A sheet of TiPtSe3Te (Cm) (1 layer) was studied in PBE+D3(BJ), where its enthalpy of formation equals -0.53 eV/atom. Within HSE06, Hf2ZrTiO8 (I-4, no. 82) is found to have a calculated largest eigenvalue gap in the neighborhood of the Fermi level of 4.993 eV and a calculated HOMO-LUMO gap of 4.993 eV. Within LDA, BaSrHfSnO6 (P2/m, no. 10) (remark: doubtful) is found to have a direction-averaged hole mass mh (harmonic mean) of 1.135 m₀. Within PBE, Al3Ag(111) (Pm-3m, no. 221) (14.1 Å film) is found to have a surface energy per unit area of 0.60 J m-2. Within PW91, Al_Si in GeSiO4 (Cmmm, no. 65) (1 in 4) (remark: doubtful: it includes the strain energy of another functional's geometry) is found to have a substitution energy E_sub of 0.70 eV. Ga_Al× in Ga3AlO6 (R3, no. 146) (40-atom cell, from the pure elements) was studied in PET-MAD-S 1.6 (machine-learned potential), where its defect formation enthalpy ΔHf equals 3.08 eV. A sheet of InGaS2 (P63mc) (2 layers) was studied in r2SCAN+D3(BJ) (remark: doubtful), where its CBM depth below vacuum equals 4.78 eV. In2AlAs2Sb(100) (Imm2, no. 44) (8.7 Å film) was studied in PBE, where its ⟨dNN⟩ equals 2.603 Å, its extent of the slab's atomic coordinates along the surface normal equals 7.160 Å and its shortest interatomic distance d_min equals 2.458 Å. H_i× in 2H-molybdenum(IV) telluride (24-atom cell, Te-rich) was studied in MS2 (remark: doubtful: it includes the strain energy of another functional's geometry), where its defect formation enthalpy ΔHf equals 0.69 eV. Within revPBE, wurtzite cadmium(II) telluride is found to have a calculated band gap of 0.74 eV. As measured, CdTe (wurtzite, P63mc) has a band gap of 1.53 eV (nanostructure, micro-photoluminescence). Within PBE, Ruddlesden-Popper barium orthoplumbate is found to have an a-axis length of 4.392 Å, a length of lattice vector c of 13.43 Å, a calculated density of 7.001 g cm⁻³, a ⟨dNN⟩ of 2.305 Å and a shortest interatomic distance d_min of 2.186 Å. As measured, Ba2PbO4 (I4/mmm) has a = 4.296, c = 13.229 Å (diffraction) and a density of 7.34 g/cm³ (tetragonal). Within PBE, In_Zn in beta′-AuZn (1 in 16) is found to have a near-Fermi-level density of states (DOS, window half-width ≈ 0.4 eV) of 0.241 states/eV per atom. C49-titanium disilicide(001) (7.1 Å film) was studied in PBE (remark: doubtful: it includes the strain energy of another functional's geometry), where its surface energy per unit area equals 1.59 J m-2. HfSnGeSiO8 (P-1, no. 2) was studied in PBEsol (remark: doubtful: it includes the strain energy of another functional's geometry), where its enthalpy of formation equals -2.39 eV/atom. A neutral B interstitial in antifluorite Mg2Ge (Fm-3m) (24-atom cell) was studied in PBEsol, where its maximum atomic displacement in the host lattice equals 0.106 Å. Within r²SCAN, O_i× in In4NPAs2 (P1, no. 1) (32-atom cell, from the pure elements) is found to have a defect formation enthalpy ΔHf of -1.65 eV.